Simulation summary

Q: What does LDA give for zinc-blende CdS?
A: The computed VBM–CBM gap is 0.95 eV.
In experiments on CdS (F-43m), the band gap is 2.42 eV (sphalerite, 298 K).

Q: What does PBEsol give for NaAlSe₂ in I4/mcm?
A: The computed VBM–CBM gap is 2.23 eV.

Q: What does r2SCAN give for LiYTe₂ in P4/mmm?
A: The cell volume per atom is 28.8 Å3/atom.

Q: What does r2SCAN give for PdTl₂Br₆ in Fm3̄m?
A: The average electron effective mass is 0.40 m_0.

Task: estimate the MACE-MPA-0+D3(BJ) (machine-learned potential) result for Rb₂InLaI₆ in R3 (pressure: 1 GPa) (remark: doubtful: it relaxed to a cell whose proportions differ from the given one's by over 8%).
Answer: cell volume per atom 43.2 Å3/atom

Q: What does r2SCAN give for CdYAsSe in R3m?
A: The density is 4.679 g/cm³, the mean NN distance is 2.678 angstrom, the cell parameter a is 4.472 angstrom, the unit-cell edge length c is 21.84 angstrom and the mean Y-site bond distance (CN = 4) is 2.755 angstrom.

Q: What does PET-MAD-S 1.6 (machine-learned potential) give for SrSiO₃ in Pm3̄m?
A: The cell volume per atom is 9.8 Å3/atom.
In the lab, SrSiO3 (C2/c) shows a volume of 14.92 Å³/atom (293 K, diffraction).

Q: What does rVV10 give for TiTaSe in P4/nmm?
A: The cell volume per atom is 19.2 Å3/atom.

Q: What does PBEsol+D3(BJ) give for Mg2HgZn2Te5 in R3m (at 1 GPa)?
A: The cell volume per atom is 29.6 Å3/atom.

Q: What does rVV10 give for Ti₂CrMn₂Fe in C2/m (fixed Zr₂CrMn₂Fe cell) (remark: doubtful)?
A: The net spin moment is 0.54 Bohr magnetons per atom.

Q: What does HISS give for BaZnGa in P4/nmm (remark: doubtful: the average over energy may be far from the value at the Fermi level itself, and can even change the other way)?
A: The density of states within about 0.2 eV of the Fermi energy is 0.493 states/eV per atom.

Task: estimate the HSE06 result for CaSiAs2 in I-42d.
Answer: density 3.747 g/cm³, mean NN distance 2.492 angstrom, cell parameter a 6.816 angstrom, unit-cell edge length c 8.318 angstrom and mean Ca-site bond distance (CN = 4) 2.972 angstrom

Q: What does PET-MAD-S 1.6+D3(BJ) (machine-learned potential) give for CsPbSb in P6₃mc?
A: The c44 is 16.06 GPa, the Poisson's ratio from the Hill-averaged bulk and shear moduli is 0.241, the polycrystalline longitudinal sound velocity is 2.475 km/s, the isotropic aggregate VS is 1.446 km/s and the θD^el is 136.7 K.

Task: estimate the TM result for Ag₃PdCu₂Sn₂ in Amm2.
Answer: cell volume per atom 16.3 Å3/atom

Q: What does HSEsol give for RuGa₂ in Fddd (pressure: 3 GPa)?
A: The computed direct gap Eg,dir is 1.609 eV.

Q: What does MACE-MPA-0+D3(BJ) (machine-learned potential) give for 2H-WS2 in P63/mmc?
A: The cell volume per atom is 17.9 Å3/atom.
Experiment gives WS2 (P63/mmc) a volume of 17.68 Å³/atom (diffraction).

Q: What does r2SCAN give for Pd₂PtSn in P4/mmm (-4.5% biaxial strain in (001), no Poisson relaxation)?
A: The mean NN distance is 2.695 angstrom, the shortest bond length from Pd to its first coordination sphere is 2.695 angstrom and the longest Pd bond length in the first coordination shell is 2.778 angstrom.

Q: What does PBEsol give for B2 ScAl in Pm-3m?
A: The Poisson's ratio from the Hill-averaged bulk and shear moduli is 0.266.

Task: estimate the r2SCAN result for CaO₂ in Pna2₁ (-1% biaxial strain parallel to (001)).
Answer: longest Ca bond length in the first coordination shell 2.455 angstrom and strain component in the direction normal to (001) 0.950 %

Task: estimate the GFN1-xTB (tight binding) result for SnGeSi₄ in Imm2 (pressure: 0.5 GPa).
Answer: cell volume per atom 23.7 Å3/atom

Task: estimate the PBEsol result for GaAl₂As₂P in I4̄m2.
Answer: heat of formation -0.44 eV/atom

Task: estimate the HSE06 result for Sc₂TiN₂ in R3̄m (remark: doubtful: it includes the strain energy of another functional's geometry).
Answer: heat of formation -1.57 eV/atom

Q: What does HSE06 give for Cd2Be4SOTe4 in C2?
A: The computed VBM–CBM gap is 1.59 eV.

Q: What does PBEsol give for Li2Sn2BrCl5 in P1?
A: The computed direct gap Eg,dir is 3.330 eV.